## AlInO3 (R3c), +0.5% biaxial strain in the (0001) plane
PBE results
electron band mass: 0.27 m_e

## CeO6Th2 (Immm), +1.6% uniaxial strain along [001]
PBEsol results
remark: doubtful
electron band mass: 8.98 m_e

## calcium selenate (CaSeO4) (F-43m)
revTPSS results
electron band mass: 0.42 m_e

## WMoO6 (Amm2), +1.12% shear strain between [010] and [001]
PBE results
remark: doubtful
electron band mass: 0.47 m_e

## Al2SSe (P-6m2)
PBE+D3(BJ) results
remark: doubtful: the k-points may have missed a band edge, or a crossing of bands
electron band mass: 0.81 m_e

## boron nitride (BN) (P63/mmc), +1.2% biaxial strain in the (0001) plane
PBEsol results
electron band mass: 0.55 m_e

## wurtzite zinc selenide (P63mc), -0.75% biaxial strain in the (0001) plane
PBE results
electron band mass: 0.10 m_e
experimental value: unstrained ZnSe (F-43m): electron mass 0.13 m_e

## O8Si3Ti (P-4m2)
PBEsol results
remark: doubtful
electron band mass: 3.24 m_e

## Ba4ZrTiSn2O12 (I4/mmm)
PBEsol results
electron band mass: 0.31 m_e

## AlGaN2 (Pmn21), +2.4% uniaxial strain along [100]
GLLB-SC results
electron band mass: 0.26 m_e

## NaCrO2 (C2/m), +1.5% uniaxial strain along [001]
PBEsol results
electron band mass: 1.56 m_e

## Al2AsGa2P3 (Pm), at 1.5 GPa
PBE results
remark: doubtful
electron band mass: 0.26 m_e

## CaO6PbSn2 (P4/mmm)
PBE results
electron band mass: 0.22 m_e

## tin(IV) fluoride (SnF4) (I4/mmm), at 2 GPa
r²SCAN+D3(BJ) results
electron band mass: 0.54 m_e

## Br3F3Sc2 (R3)
vdW-DF-cx results
electron band mass: 2.60 m_e

## Al3GaN4 (Pm), +1% biaxial strain in the (010) plane
PBEsol results
electron band mass: 0.27 m_e